First-principles data

SnCdO2 (P4mm), on the lattice of SnZnO2 by DFT (PBEsol) => computed bandgap 0.33 eV
ordered In₀.₅Al₀.₅N (Cm, No. 8), biaxially strained by +2.4% in the (100) plane, cell otherwise fixed by DFT (PBEsol) => E(ε) − E(0) 16.32 meV atom⁻¹, average in-plane normal stress (+ tensile, − compressive) 8.603 GPa
As (Pm-3m) by DFT (PBE) => ρ 6.092 g/cm^3, average distance from each atom to its closest neighbor 2.733 Å, a-axis length 2.733 Å, mean bond length between the As site and its 6 nearest neighbours 2.733 Å [observed: As (grey, R-3m): density = 5.73 g/cm³ (293 K)]
ordered SnS₀.₅Se₀.₅ (P2₁/c, No. 14) by rev-vdW-DF2 => E_form -0.53 eV per atom
MnCaTe₂ (C2/m, No. 12), ε_[010] = -1.5%, uniaxial by DFT (PBE) => net magnetization 0.00 Bohr magnetons per atom
2H-SnS2 (P-3m1) by PBE+D3(BJ) => wavenumber of the lowest-lying optical phonon at the Brillouin zone centre (negative if imaginary) 201.3 cm⁻¹
Cd₆S₃Se₂Te (Cm, No. 8), ε_[001] = -0.5%, uniaxial by DFT (PBEsol) => E(ε) − E(0) 0.106 meV atom⁻¹, axial stress under uniaxial loading (tensile positive) -0.193 GPa
Ba2BiTaO6 (P4/mmm) by r2SCAN+rVV10 => mean atomic volume 15.7 Å^3/atom
RuCoSi2 (P21) by SevenNet-l3i5 (machine-learned potential) => B_0 193 GPa
La2Sc2SnSi (I4mm), +1% biaxial strain in the (001) plane by DFT (PBE) => density of states within about 0.2 eV of the Fermi energy 1.409 states/eV per atom, E(ε) − E(0) 1.933 meV atom⁻¹, average in-plane normal stress (+ tensile, − compressive) 1.091 GPa
BiHfSrKO₆ (F4̄3m, No. 216) by PBE0@PBE => computed lowest direct bandgap 3.662 eV
Na2TaNbO6 (R-3) by SevenNet-l3i5 (machine-learned potential) => wavenumber of the lowest-lying optical phonon at the Brillouin zone centre (negative if imaginary) -118.1 cm⁻¹
ordered In₀.₇₅Ga₀.₂₅Se₀.₇₅S₀.₂₅ (P3m1, No. 156) by hybrid DFT (HSE06) => computed lowest direct bandgap 1.229 eV
Ru₂BiLaO₆ (P4/mmm, No. 123) by DFT (r2SCAN) => density of states within about 0.2 eV of the Fermi energy 0.548 states/eV per atom, spin polarisation of the electronic states near the Fermi level -79.29 %, largest atomic spin magnetic moment 0.868 μ_B
tetragonal calcium disilicide by DFT (r2SCAN) => mean atomic volume 20.5 Å^3/atom [observed: CaSi2 (P-3m1): volume = 22.25 Å³/atom (diffraction)]
yttrium disilicide (YSi₂) (P6/mmm, No. 191) by revPBE => density of states within about 0.2 eV of the Fermi energy 0.600 states/eV per atom
cuprite (copper(I) oxide), (111) in-plane biaxial strain of +1.2% by revPBE+D3 => wavenumber of the lowest-lying optical phonon at the Brillouin zone centre (negative if imaginary) 55.34 cm⁻¹
SnHfSr₂O₆ (P4/mmm, No. 123) by DFT (r2SCAN) => mean atomic volume 13.6 Å^3/atom
Co₅Y (P6/mmm, No. 191), ε_[0001] = -2.25%, uniaxial by SevenNet-0 (machine-learned potential) => mean atomic volume 13.8 Å^3/atom [observed: unstrained Co5Y (P6/mmm): volume = 13.88 Å³/atom (diffraction)]
RuTiBa₂O₆ (P4/mmm, No. 123), at 2 GPa by CHGNet 0.3.0 (machine-learned potential) => mean atomic volume 13.1 Å^3/atom
Ga₂ZnNi (P3̄m1, No. 164) by PET-OMat-S (machine-learned potential) => mean atomic volume 16.6 Å^3/atom
Al₂Zr₈C₃N₃ (P3̄m1, No. 164) by DFT (PBE) (remark: doubtful) => average distance from each atom to its closest neighbor 2.381 Å, c-axis lattice parameter 25.14 Å
ordered Hg₀.₅Cd₀.₅S₀.₇₅Se₀.₂₅ (P3m1, No. 156), (112̄0) in-plane biaxial strain of -0.5% by DFT (LDA) => mean atomic volume 25.3 Å^3/atom
PbSi₂CGe₂ (P3m1, No. 156), fixed SnSi₂CGe₂ cell by DFT (PBE) => computed bandgap 0.00 eV
magnesium oxide (MgO) (Fm3̄m, No. 225) by GW (G0W0 from LDA) => computed bandgap 7.19 eV [observed: band gap = 7.67 eV (rocksalt, direct)]
NiRuSi₂ (P2₁, No. 4), (001) in-plane biaxial strain of -1.2% by DFT (PBEsol) => computed bandgap 0.00 eV
MgSb₂TiS₆ (R3, No. 146) by DFT (PBEsol) => a-axis length 6.602 Å, c-axis lattice parameter 17.11 Å, ρ 3.918 g/cm^3, average distance from each atom to its closest neighbor 2.476 Å
In2AlN3 (Cmc21), +0.75% biaxial strain in the (100) plane by DFT (PBEsol) => mean atomic volume 13.7 Å^3/atom
Al₃PAsSb (P3m1, No. 156) by DFT (PBE) => hole effective mass m_h* harmonically averaged over directions 0.244 m0
cubic Hf3N4 (I-43d) by DFT (PBEsol) => a-axis length 6.631 Å, ρ 13.48 g/cm^3, average distance from each atom to its closest neighbor 2.202 Å [observed: a = 6.701 Å (Th3P4 type), density = 13.06 g/cm³ (cubic (c-Hf3N4))]
CoIrRu₂ (P3m1, No. 156), biaxially strained by +2% in the (0001) plane, cell otherwise fixed by MACE-MPA-0 (machine-learned potential) => E(ε) − E(0) 25.10 meV atom⁻¹, average in-plane normal stress (+ tensile, − compressive) 14.09 GPa
ScInO₃ (P3m1, No. 156) by PBE+D3(BJ) => isotropic shear modulus μ (Hill approximation) 28.84 GPa, Young's modulus (Voigt–Reuss–Hill average) 79.23 GPa, C11 230.3 GPa, C12 140.5 GPa, C13 83.49 GPa